Calculations on Cs2As2TeSSe4 [P1] with r²SCAN-L yield a theoretical bandgap of 0.00 eV. Calculations on AgPN2 [I-42d] (at 16 GPa) with r²SCAN yield an ε(0) of 10.0. With HSE, we obtain for Ti2Rh [I4/mmm] (remark: doubtful: it includes the strain energy of another functional's geometry) a heat of formation of -0.77 eV/atom. With r²SCAN, we obtain for TiSnPtS6 [R3] (+2.4% biaxial strain in the (0001) plane, other dimensions held) a theoretical bandgap of 0.65 eV. Calculations on Ba3Mg2Cu2As4 [P-3m1] with r²SCAN yield a crystallographic density D_x of 5.167 g/cc, a mean nearest-neighbour distance of 2.812 Å, a lattice constant a of 4.405 Å, a unit cell dimension c of 16.97 Å and an average Ba-site bond length (first coordination sphere) of 3.402 Å. With SCAN, we obtain for CaYNO [P4/mmm] a theoretical bandgap of 1.13 eV. Calculations on hexagonal close-packed Ru (+1.5% uniaxial strain along [11-20]) with r²SCAN yield an electronic DOS in a window of about ±0.2 eV centered on the Fermi energy of 0.780 states/eV per atom, a Fermi-surface average of v_F of 6.687 10⁵ m/s, a strain energy E_s of 4.672 meV per atom and a σ (uniaxial, tension positive) of 7.283 GPa. With MACE-MPA-0 (machine-learned potential), we obtain for SrZnO2 [P3_121] an isotropic shear modulus μ (Hill approximation) of 29.28 GPa, an isotropic Young's modulus in the Voigt–Reuss–Hill (VRH) scheme of 79.05 GPa, a C11 of 132.2 GPa, a C12 of 79.49 GPa, a C13 of 63.46 GPa and a C33 of 118.3 GPa. With HSE, we obtain for BaCdCu2P2 [P-3m1] (on the lattice of BaMgCu2P2) (remark: doubtful) a theoretical bandgap of 0.20 eV. With DFT-LDA, we obtain for Sn2SiS2Se4 [P3m1] (at 3 GPa) (remark: doubtful: the gap is so narrow that the bands may be crossed or inverted) a theoretical bandgap of 0.10 eV. Calculations on KClF [I4/mmm] with GGA-PBEsol yield a theoretical bandgap of 2.78 eV. With SevenNet-l3i5+D3(BJ) (machine-learned potential), we obtain for stannite Cu2HgSnSe4 [I-42m] (+1.5% uniaxial strain along [110]) a cell volume per atom of 24.6 Å3/atom. When unstrained Cu2HgSnSe4 (I-42m) is measured, the volume is 24.25 Å³/atom (diffraction). Calculations on CaMgGa3 [I-4m2] (on the lattice of CaZnGa3) with r²SCAN yield a lowest zone-center optical phonon frequency (negative if imaginary) of 97.32 cm⁻¹. Calculations on CaWF6 [P312] with SCAN+rVV10 yield a cell volume per atom of 14.6 Å3/atom. Calculations on ordered Cs0.5Rb0.5NaTiO3 [Amm2] (+3.6% uniaxial strain along [100], other dimensions held) with PBE0-1/3 yield a theoretical bandgap of 6.82 eV. With r²SCAN, we obtain for hexagonal Al4SiC4 (+2% uniaxial strain along [1-100]) a cell volume per atom of 11.3 Å3/atom. Experiment gives unstrained Al4SiC4 (P63mc) a volume of 11.20 Å³/atom (298 K, diffraction). Calculations on WHfMo2S8 [P-6m2] with HSE06+D3(BJ) yield a cell volume per atom of 17.6 Å3/atom. Calculations on ordered GaAs0.8Sb0.2 [Imm2] with PET-OMat-S (machine-learned potential) yield a lowest zone-center optical phonon frequency (negative if imaginary) of 54.01 cm⁻¹. With HSE, we obtain for Ir5Ni [P4/mmm] (-2% biaxial strain in the (110) plane) an electronic DOS in a window of about ±0.2 eV centered on the Fermi energy of 0.644 states/eV per atom, a strain energy E_s of 23.38 meV per atom and a direction-averaged in-plane stress σ_ip (positive for tension) of -14.49 GPa. With GGA-PBEsol, we obtain for YLu3Zr2P6 [Amm2] (+1.5% biaxial strain in the (010) plane, other dimensions held) a lowest zone-center optical phonon frequency (negative if imaginary) of 78.30 cm⁻¹. Calculations on Y2ScRh3 [P4/mmm] with r²SCAN yield a resistivity ρ at 300 K of 5.2 μΩ·cm. With GGA-PBEsol, we obtain for ordered Ga0.5In0.5S [R3m] (remark: without LO-TO splitting) a highest-frequency Γ mode without LO–TO splitting of 272 cm⁻¹. With optB88-vdW, we obtain for CaCd4Se4Te [Cm] a cell volume per atom of 25.7 Å3/atom. Calculations on Sc2YAlN4 [P4mm] with MACE-MPA-0 (machine-learned potential) yield a heat of formation of -1.52 eV/atom.